Simulation summary

- In17Al6O33(BO3) (No. 1): r²SCAN net magnetic moment 0.0 μB per atom
- Cd2Tl5 (I4/mmm): r2SCAN+rVV10 density 11.05 g/cm³, energy above competing phases 28 meV/atom, cohesive energy 2.03 eV/atom, states at Fermi level 0.46 per eV per atom
- CaAg2Te2 (No. 164): r2SCAN+rVV10 computed band gap 1.5 eV
- Y4Al2N (I4/mmm): r2SCAN+rVV10 bulk modulus 71 GPa
- La5Si4 (No. 92): r²SCAN volume 28 Å³ per atom [measured: volume = 27.78 Å³/atom (diffraction)]
- Au2SnF8 (P-1), (01-1) surface: r2SCAN+rVV10 surface energy 0.2 J/m²
- Zr5InBi3 (No. 193): r²SCAN density 9.56 g/cm³, energy above competing phases -18 meV/atom, cohesive energy 4.67 eV/atom, states at Fermi level 0.41 per eV per atom
- chalcopyrite BeGeAs2: HSE computed band gap 1.2 eV
- Mo2MnB2 (P4/mbm): r²SCAN net magnetic moment 0.0 μB per atom
- TiNi6Ge (001) surface (No. 123), nonmagnetic calculation: r²SCAN surface energy 2.3 J/m²
- Hf2CuP (No. 11): r²SCAN net magnetic moment 0.0 μB per atom
- Sr2Nb5O9 (P4/mmm): r2SCAN+rVV10 net magnetic moment 0.0 μB per atom
- NaYIrO4 (Pnma): r²SCAN density 7.18 g/cm³, energy above competing phases 65 meV/atom, cohesive energy 5.51 eV/atom, states at Fermi level 0.22 per eV per atom
- ThWSi2 (010) surface (No. 62): r2SCAN+rVV10 work function 3.7 eV
- PrNiSb2 (No. 129): r²SCAN density 7.67 g/cm³, energy above competing phases 44 meV/atom, states at Fermi level 0.57 per eV per atom
- rock-salt ZrN (Fm-3m), (100) surface, sites: 2: RPA, on RPBE's structures adsorption energy of CO in the RPA -0.58 eV